Calculated properties

Task: estimate the PET-MAD-S 1.6 (machine-learned potential) result for Cd6S5Se (space group P3m1).
Answer: elastic constant C44 12.58 GPa, Poisson's ratio (Hill average) 0.384, longitudinal speed of sound in a polycrystal 4.007 km/s, transverse speed of sound in a polycrystal 1.742 km/s and elastic Debye temperature 198.0 K

Task: estimate the PET-OMat-S (machine-learned potential) result for ZnYSi (space group #189).
Answer: elastic constant C44 59.58 GPa, Poisson's ratio (Hill average) 0.310, longitudinal speed of sound in a polycrystal 4.947 km/s, transverse speed of sound in a polycrystal 2.595 km/s and elastic Debye temperature 322.2 K

Task: estimate the Stillinger-Weber (force field) result for Hg6SSe4Te (space group P3m1).
Answer: elastic constant C44 16.66 GPa, Poisson's ratio (Hill average) 0.345, longitudinal speed of sound in a polycrystal 3.024 km/s, transverse speed of sound in a polycrystal 1.472 km/s and elastic Debye temperature 161.3 K

Q: What does PET-OMAD-S+D3(BJ) (machine-learned potential) give for Ga$_3$InSe$_2$S$_2$ (space group #156)?
A: The elastic constant C44 is 12.75 GPa and the Poisson's ratio (Hill average) is 0.264.

Task: estimate the PBEsol+D3(BJ) result for Zn2PCl (space group P3m1).
Answer: elastic constant C44 13.67 GPa and Poisson's ratio (Hill average) 0.357

Task: estimate the MACE-MPA-0 (machine-learned potential) result for VTiTa$_3$C$_5$ (space group #107).
Answer: elastic constant C44 180.6 GPa

Q: What does PET-OMat-S (machine-learned potential) give for HfZrMo4N6 (space group R3)?
A: The elastic constant C44 is 203.3 GPa.

Task: estimate the PET-OMat-S (machine-learned potential) result for NbSi4C5 (space group P3m1).
Answer: elastic constant C44 59.51 GPa

Task: estimate the PET-OMat-S (machine-learned potential) result for Zr6AlSiC4 (space group P-6m2).
Answer: elastic constant C44 101.8 GPa

Q: What does DFT-PBE give for B2 RuAl (space group #221) (at the lattice parameters of TiRu)?
A: The elastic constant C44 is 95.39 GPa, the Poisson's ratio (Hill average) is 0.259, the longitudinal speed of sound in a polycrystal is 5.936 km/s, the transverse speed of sound in a polycrystal is 3.383 km/s and the elastic Debye temperature is 458.1 K.
Experimentally, unstrained RuAl (Pm-3m) has a Poisson's ratio of 0.28 (polycrystal, experimental column of Table 8).

Task: estimate the PET-OMAD-S (machine-learned potential) result for W$_2$HfN$_3$ (space group #164).
Answer: elastic constant C44 182.1 GPa, Poisson's ratio (Hill average) 0.345, longitudinal speed of sound in a polycrystal 5.752 km/s, transverse speed of sound in a polycrystal 2.796 km/s and elastic Debye temperature 428.5 K

Q: What does PET-OMat-S (machine-learned potential) give for BiCd$_4$YO$_4$ (space group #123)?
A: The elastic constant C44 is 27.75 GPa.

Task: estimate the SevenNet-l3i5 (machine-learned potential) result for MnMo2CoGe2 (space group P3m1).
Answer: elastic constant C44 28.19 GPa

Q: What does DFT (LDA) give for CuAu-ordered AgInSe2 (space group P-4m2) (remark: doubtful)?
A: The elastic constant C44 is 20.94 GPa, the Poisson's ratio (Hill average) is 0.394, the longitudinal speed of sound in a polycrystal is 3.647 km/s, the transverse speed of sound in a polycrystal is 1.528 km/s and the elastic Debye temperature is 172.7 K.
In experiments on AgInSe2 (I-42d), the longitudinal speed of sound is 3.3 km/s (by ultrasonic resonance interference, on a polycrystal) and the transverse speed of sound is 1.51 km/s (by ultrasonic resonance interference, on a polycrystal). In experiments on AgInSe2 (chalcopyrite, I-42d), the Debye temperature is 138 K (single crystal).

Q: What does PET-OMAD-S (machine-learned potential) give for ScLa$_2$Ca (space group #164)?
A: The elastic constant C44 is 5.95 GPa and the Poisson's ratio (Hill average) is 0.424.

Task: estimate the DFT-r2SCAN result for TiGe (space group #225).
Answer: elastic constant C44 13.94 GPa and Poisson's ratio (Hill average) 0.365

Task: estimate the PET-OMAD-S (machine-learned potential) result for AlB2-type HfB$_2$ (space group #191).
Answer: elastic constant C44 221.1 GPa, Poisson's ratio (Hill average) 0.148, longitudinal speed of sound in a polycrystal 6.656 km/s, transverse speed of sound in a polycrystal 4.279 km/s and elastic Debye temperature 654.6 K
Experiment gives it a Poisson's ratio of 0.12 (AlB2 type) and a Debye temperature of 499 K (calorimetric, low temperature, acoustic modes only convention, low-temperature heat capacity).

Q: What does PET-OMat-S (machine-learned potential) give for TiPt$_6$Si$_2$ (space group #174)?
A: The elastic constant C44 is 73.36 GPa, the Poisson's ratio (Hill average) is 0.400, the longitudinal speed of sound in a polycrystal is 4.092 km/s, the transverse speed of sound in a polycrystal is 1.669 km/s and the elastic Debye temperature is 227.1 K.

Task: estimate the DFT-PBE result for PtW$_3$ (space group #221).
Answer: elastic constant C44 184.6 GPa, Poisson's ratio (Hill average) 0.321, longitudinal speed of sound in a polycrystal 4.861 km/s, transverse speed of sound in a polycrystal 2.494 km/s and elastic Debye temperature 330.9 K

Q: What does PET-MAD-S 1.6 (machine-learned potential) give for Al$_3$Ga$_4$Sb$_3$As$_4$ (space group #160)?
A: The elastic constant C44 is 30.78 GPa.

Task: estimate the PET-OMat-S+D3(BJ) (machine-learned potential) result for Al8Te4Se3S (space group P3m1).
Answer: elastic constant C44 8.40 GPa and Poisson's ratio (Hill average) 0.248

Q: What does PET-OMat-S (machine-learned potential) give for AgRhCs$_4$C$_4$ (space group #164)?
A: The elastic constant C44 is 2.27 GPa.

Task: estimate the SevenNet-l3i5 (machine-learned potential) result for Al$_3$P$_2$As (space group #156).
Answer: elastic constant C44 32.71 GPa, Poisson's ratio (Hill average) 0.297, Vickers hardness (empirical estimate) 5.722 GPa, longitudinal speed of sound in a polycrystal 6.853 km/s, transverse speed of sound in a polycrystal 3.684 km/s and elastic Debye temperature 439.8 K

Q: What does MACE-MPA-0 (machine-learned potential) give for Ru$_2$LaNaO$_6$ (space group #123)?
A: The elastic constant C44 is 41.30 GPa, the Poisson's ratio (Hill average) is 0.374, the longitudinal speed of sound in a polycrystal is 6.206 km/s, the transverse speed of sound in a polycrystal is 2.784 km/s and the elastic Debye temperature is 402.8 K.